| crystal | space group | method | remark | result | experiment |
|---|---|---|---|---|---|
| tetragonal dimanganese boride | I4/mcm, #140 | HSEsol | - | spin moment of Mn 3.43 μB; spin moment of B 0.37 μB | - |
| o-terbium manganite | - | DFT (PBE) | 4f moments left out | spin moment of Mn 3.02 μB | ordered moment 3.95 μB (for Mn, the largest moment in an elliptical cycloid, at 12 K, by neutron diffraction, on a powder) |
| orthorhombic barium manganese fluoride (BaMnF4) | Cmc21, #36 | r2SCAN+D3 | - | spin moment of Mn 4.16 μB | ordered moment 4.8 μB (for Mn, neutron diffraction) |
| MnNi | P4/mmm | revTPSS | - | spin moment of Mn 3.08 μB; spin moment of Ni 0.00 μB | MnNi (CuAu type, P4/mmm): ordered moment 3.8 μB (for Mn, 0 K) |
| ScMn2 Laves phase | - | vdW-DF3-opt2 | - | spin moment of Mn 1.03 μB | - |
| monoclinic manganese phosphorus trisulfide (MnPS3) | C2/m, #12 | DFT (PBEsol) | - | spin moment of Mn 4.05 μB | ordered moment 4.43 μB (monoclinic layered, antiferromagnetic, for Mn, neutron powder diffraction) |
| trigonal SrMn2As2 | P-3m1, #164 | rev-vdW-DF2 | - | spin moment of Mn 3.46 μB | ordered moment 3.6 μB (trigonal CaAl2Si2-type, for Mn, neutron diffraction) |
| tetragonal BaMn2P2 | I4/mmm, #139 | LAK | - | spin moment of Mn 3.92 μB | ordered moment 4.2 μB (for Mn, give or take 0.1, at a low temperature) |
| cubic perovskite thallium manganese chloride | Pm-3m, #221 | hybrid DFT (HSE06) | - | spin moment of Mn 4.47 μB | TlMnCl3 (phase not stated): ordered moment 4.7 μB (for Mn, 4.2 K, neutron diffraction) |
| Mn2O3 | Pbca | vdW-DF-cx | - | spin moment of Mn 3.23 μB | ordered moment 3.1 μB (for Mn, 2 K, neutron powder diffraction) |
| iseite (Mn2Mo3O8) | - | RPBE | - | spin moment of Mn 4.04 μB; spin moment of Mo 0.00 μB | ordered moment 4.2 μB (for Mn, 2 K, neutron powder diffraction) |
| orthorhombic sodium manganese trifluoride (NaMnF3) | Pnma, #62 | BEEF-vdW | - | spin moment of Mn 4.24 μB | - |
| MnSn2 | I4/mcm | AM05 | - | spin moment of Mn 2.19 μB | ordered moment 2.33 μB (for Mn, neutron diffraction) |
| trigonal Mn2ZnAs2 | P-3m1, #164 | vdW-DF2 | it relaxed far from the starting structure | spin moment of Mn 3.15 μB | - |
| MnGeO3 | Pbca | r2SCAN+D3 | D3 may have made this false | spin moment of Mn 4.14 μB | ordered moment 4.04 μB (orthopyroxene (enstatite type), for Mn, 4.2 K, second Mn sublattice, neutron diffraction) |
| C1b MnNiSb | - | HSE06+D3 | - | spin moment of Mn 4.08 μB; spin moment of Ni 0.10 μB | ordered moment 3.85 μB (for Mn, XMCD sum rules), ordered moment 0.19 μB (for Ni, at 15 K, by polarised neutron scattering) |